Computed values

Crystal, Functional, Result, experiment
paraelectric caesium dihydrogen phosphate, MS2, volume 14.8 Å³/atom, volume = 14.67 Å³/atom (diffraction)
skutterudite LaOs4Sb12, optB88-vdW, lattice constant a 9.443 Å, "a = 9.309 Å (filled skutterudite, powder X-ray diffraction)"